M'-YTaO4 (space group P2/c) by DFT (PBE) => calculated E_g^dir 4.445 eV [expt.: YTaO4 (C2/c): band gap = 5.0 eV (transmittance)]
half-Heusler ZrCoSb by PET-OMat-S (machine-learned potential) => cell volume per atom 18.9 Å³ per atom
CsRbSnI6 (space group F-43m) by DFT (PBEsol) => formation energy per atom -1.10 eV/atom
PdPt3Al3Ge (space group P1) by PW91 => electronic density of states near the Fermi level (within about 0.4 eV) 0.231 states/eV per atom
CdTeMoO6 (space group P-421m), sheet, 1 layer by HSE06@PBE => electron affinity χ 4.19 eV
AlCu (space group P4/mmm) by RPBE+D3 => calculated band-gap energy 0.00 eV [expt.: AlCu (C2/m): band gap = 0 eV (metallic, no gap)]
KYS2 (space group R-3m), (11-20) surface, 4.1 Å film by revPBE (remark: doubtful: it includes the strain energy of another functional's geometry) => surface energy 0.40 J m⁻²
In4Al2As3Sb3 (space group P1), neutral As vacancy (site 2 of 3), 24-atom cell, from the pure elements by DFT (PBE) => energy of formation 2.41 eV
lithium thiophosphate (Li3PS4) (space group I-42m), (100) surface plane, 13.9 Å slab by PBEsol0 => valence band maximum below the vacuum level 6.84 eV
full-Heusler Ni2MnSn, (110) surface plane, 8.6 Å slab by DFT (PBE) => surface energy 1.22 J m⁻²
W2MoCrN4 (space group Cm), (010) surface plane, 7.1 Å slab by r2SCAN meta-GGA (remark: doubtful) => vacuum work function 4.50 eV
Al2NP (space group R3m) by PBE+D3 (remark: doubtful: it includes the strain energy of another functional's geometry) => formation energy per atom -0.73 eV/atom
dolomite-type SrB2SnO6 (space group R-3), Bi substituting for Sn, 1 in 4 by r2SCAN meta-GGA => lattice constant a 4.984 Å, unit cell dimension c 17.06 Å, average bond length at the dopant site (6 nearest neighbors) 2.222 Å, change in cell volume per atom 2.617 %
L12 Ni3Fe (space group Pm-3m), (111) surface, 8.1 Å film by r2SCAN meta-GGA => vacuum work function 5.10 eV
HfTiSi2 (space group Pmn21), Zr substitutional on Ti (Zr_Ti), Zr doping level: 12.5% by vdW-DF2 => electronic density of states near the Fermi level (within about 0.4 eV) 0.346 states/eV per atom
BaCa2S3 (space group P-3m1), (11-20) surface plane, 6.2 Å slab by PBE+D4 => valence band maximum below the vacuum level 3.85 eV